DFT results

La2FeCoCGe2 [Cm], (010) surface, 8.0 Å film | r²SCAN | theoretical band-gap energy: 0.00 eV
In5NP2Sb2 (11-20) [R3m], t_film = 8.4 Å | rev-vdW-DF2 | theoretical band-gap energy: 0.49 eV
ZrO2 [P4/nbm] | GGA-PBEsol | theoretical band-gap energy: 4.03 eV; vs experimental value: ZrO2 (P21/c): band gap = 5.5 eV
Mg2STe (110) [I-42d], t_film = 6.4 Å | HSE06 | theoretical band-gap energy: 3.30 eV
SrNi4Ga2 intermetallic [I4/mcm], (101) facet, t_film = 7.9 Å | r²SCAN | theoretical band-gap energy: 0.00 eV
beta-MoB [Cmcm], (100) surface, 9.4 Å film | r²SCAN | theoretical band-gap energy: 0.00 eV; vs experimental value: bulk MoB (β, Cmcm): band gap = 0 eV (metallic, no gap)
palladium silicide (Pd4Si), slab cut parallel to the (101) plane, thickness: approx. 9 Å | HSEsol | theoretical band-gap energy: 0.00 eV
In4AlP2Sb3 (010) [Cm], t_film = 4.4 Å | HISS | theoretical band-gap energy: 2.21 eV
gallium antimonide (GaSb) [I-4m2], (100) facet, t_film = 10.9 Å | r²SCAN | theoretical band-gap energy: 0.00 eV; vs experimental value: bulk GaSb (zinc blende, F-43m): band gap = 0.81 eV (0 K, low-temperature photoluminescence)
RuNiCuAl2 [I4mm], (110) surface, 8.4 Å film | HSE06 | theoretical band-gap energy: 0.00 eV
titanium vanadium oxide (TiVO4) [I41md], (110) facet, t_film = 11.4 Å | HSE06 | theoretical band-gap energy: 1.32 eV
tantalum aluminum oxide (Ta2AlO6) [P42/mnm], (100) facet, t_film = 9.3 Å | r2SCAN+rVV10 | theoretical band-gap energy: 0.94 eV
PdNiSn2 [P-3m1], (10-10) surface, 10.4 Å film | GGA-PBEsol | theoretical band-gap energy: 0.00 eV
Hg2ZnSTe2 [I-4m2], (100) surface, 8.7 Å film | mBEEF | theoretical band-gap energy: 0.77 eV
Au5Zn4Al intermetallic [P4/mmm], (110) facet, t_film = 4.5 Å | HSE06 | theoretical band-gap energy: 0.00 eV
gold cobalt oxide (AuCoO2) [R-3m] | HSE06 | theoretical band-gap energy: 1.38 eV
hafnium titanium telluride (HfTi2Te3) [P-62c] | HSE06 | theoretical band-gap energy: 0.00 eV
InAu2SbBi2 (11-20) [R3m], t_film = 4.7 Å | HSE06 | theoretical band-gap energy: 0.19 eV
GaAl4P2As3 (100) [I-4m2], t_film = 4.0 Å | HISS | theoretical band-gap energy: 3.04 eV
Ti5MoZn4 [P4/mmm] | HISS | theoretical band-gap energy: 0.00 eV
TiAgIn intermetallic, slab cut parallel to the (11-20) plane, about 9 Å thick, with mercury in place of the outermost silver | HSE06 | theoretical band-gap energy: 0.00 eV
La2RuPd intermetallic [Fm-3m] | HSE06 | theoretical band-gap energy: 0.00 eV
K2CdSiTe4 (100) [I-42m], t_film = 8.5 Å | LDA | theoretical band-gap energy: 1.61 eV
Pt7Ag2 intermetallic [P-31m], (0001) facet, t_film = 6.9 Å | HSE06 | theoretical band-gap energy: 0.00 eV